[PBEsol] Cd2STe in P-4m2: a = 4.365 Å, lattice constant c = 6.139 Å, crystallographic density Dx = 5.457 g cm⁻³, average nearest-neighbor distance = 2.620 Å, average distance between Te and its 4 nearest neighbours = 2.777 Å
[revPBE+D3(BJ)+SOC] C1 Pb1 S1 Si1 in R3m: calculated lowest direct band-gap energy E_dir = 0.457 eV
[LDA] O1 Pb1 in Pmn2_1, free-standing 2D crystal, 1 monolayer (remark: doubtful): directional harmonic mean hole mass ⟨1/mh*⟩⁻¹ = 0.571 m0
[LDA] Sc2Te3 in R-3m, sheet, 1 layer: electron affinity = 5.0 eV
[revTPSS] B2 O7 Sr1 Y2 in R32 (remark: doubtful: it includes the strain energy of another functional's geometry): formation energy = -2.9 eV/atom
[LDA] alpha-SnO in P4/nmm, free-standing 2D crystal, 4 layers thick: calculated electronic band gap = 0.2 eV; vs measured: SnO (P4/nmm): optical gap = 4.2 eV (nanostructure, 1 layer, electron energy-loss onset)
[PBEsol] (100) Ge1 La1 Sc1 surface in I4/mmm, 4.3 Å thick film: calculated electronic band gap = 0.0 eV
[PBEsol] ordered Mo0.5W0.5S2, neutral vacant tungsten site (Va_W) in a sheet, periodic cell with 36 atoms: electron affinity = 5.5 eV
[PBEsol] Ge1 Ni1 Pd1 Si1 in Pmc2_1: cell volume per atom = 14 Å3/atom
[HSE06@PBE] ordered Mg0.5Zn0.5O in P-4m2, neutral vacant oxygen site (Va_O), periodic cell with 32 atoms: calculated maximum gap around the Fermi energy = 3.029 eV, calculated energy gap between occupied and unoccupied states = 3.029 eV; vs measured: Mg0.5Zn0.5O (alloy): band gap = 4.5 eV (film)
[LDA (VWN)] BiSbTe3 in R3m, sheet, 3 layers: calculated lowest direct band-gap energy E_dir = 0.322 eV
[PBE] (100) Au2 Cu1 Pt3 surface in C2/m, 12.9 Å thick film: workfunction = 5.3 eV
[HSE06@PBE] zinc-blende ZnSe in F-43m, (110) surface, 8.1 Å film: calculated lowest direct band-gap energy E_dir = 2.755 eV; vs measured: bulk ZnSe (zincblende, F-43m): band gap = 2.82 eV (0 K)
[PBE] Fe2CoPt2Ni3 in C2/m: total magnetic moment per atom = 1.3 Bohr magnetons per atom
[PBE] (110) ordered Sr0.5Ca0.5 surface in P4/mmm, 11.5 Å thick film: average nearest-neighbor distance = 3.980 Å, separation of the film's two opposite outermost atomic planes = 8.794 Å, min. internuclear distance = 3.917 Å
[PBEsol] CoCuAl2 in Pmn21, (100) surface, 6.2 Å film: average nearest-neighbor distance = 2.426 Å, separation of the film's two opposite outermost atomic planes = 4.387 Å, min. internuclear distance = 2.327 Å
[PBE] Mo4AlCP2 in P-3m1: electronic density of states near the Fermi level (within about 0.4 eV) = 0.762 states/eV per atom
[PBE] C2 Hf1 Si1 in R3m, nitrogen substituting for carbon (N_C) (next to 1 Hf and 3 Si), 1 out of 14 (remark: doubtful: it includes the strain energy of another functional's geometry): ΔE_sub = -0.9 eV
[PBE] Sr2FeO4, (001) film, about 12 Å thick (on the ordered crystal's own axes), with Mg for the outermost Sr (remark: doubtful): spin polarisation of the electronic states near the Fermi level = -39.54 %
[PBE] Al1 Mn2 Sb1 in P2_1: cell volume per atom = 15 Å3/atom
[r²SCAN] As3 Ga2 In4 P3 in Cm, neutral antisite gallium on the indium sublattice (Ga_In) (site 3 of 4), 36-atom host supercell, chemical potentials taken from the elemental phases: E_form = -0.2 eV
[r²SCAN] C3 Ge2 Si4 Sn1 in P3m1, neutral vacant germanium site (Va_Ge) (4-fold site), periodic cell with 30 atoms: average outward displacement of the defect's nearest neighbors = -0.375 Å, greatest distance moved by any host atom = 0.446 Å
[PBE+D3(BJ)] NbWS2Se2 in P3m1, Fe substituting for Nb, 1 in 4: ΔE_sub = 1.4 eV
[PBE] ordered Sr0.5Ca0.5Cu5 in P6/mmm, neutral antisite calcium on the copper sublattice (Ca_Cu) (site 1 of 3), periodic cell with 36 atoms: electronic density of states near the Fermi level (within about 0.4 eV) = 0.415 states/eV per atom
[PBEsol] wurtzite ZnTe, neutral vacant tellurium site (Va_Te), periodic cell with 36 atoms: average outward displacement of the defect's nearest neighbors = -0.126 Å, greatest distance moved by any host atom = 1.189 Å
[CHGNet 0.3.0 (machine-learned potential)] Co1 Ni1 O6 Zr2 in R3: G_VRH = 36.52 GPa, E_VRH = 98.77 GPa, second-order elastic constant C11 = 185.1 GPa, second-order elastic constant C12 = 111.7 GPa, second-order elastic constant C13 = 73.95 GPa, second-order elastic constant C33 = 138.9 GPa
[LDA] (100) orthorhombic NiSi surface in Pnma, 10.2 Å thick film (remark: doubtful: it includes the strain energy of another functional's geometry): specific surface energy = 2.6 J m-2
[PBE] Al3As2Sb in P3m1, (11-20) surface, 4.1 Å film: electron affinity = 3.7 eV
[r²SCAN] ordered In0.5Ga1.5BP3 in C2: cell volume per atom = 18 Å3/atom
[rev-vdW-DF2] S2 Se2 Ta1 W1 in P-6m2, neutral lithium interstitial defect (Li_i), periodic cell with 24 atoms: electronic density of states near the Fermi level (within about 0.4 eV) = 0.338 states/eV per atom
[PBE+D3(BJ)] WHfMoReSe8 in Pmm2: calculated electronic band gap = 0.0 eV
[RPBE] Bi2 Ga1 S6 Sb1, free-standing 2D crystal (remark: doubtful: it includes the strain energy of another functional's geometry): formation energy = -0.2 eV/atom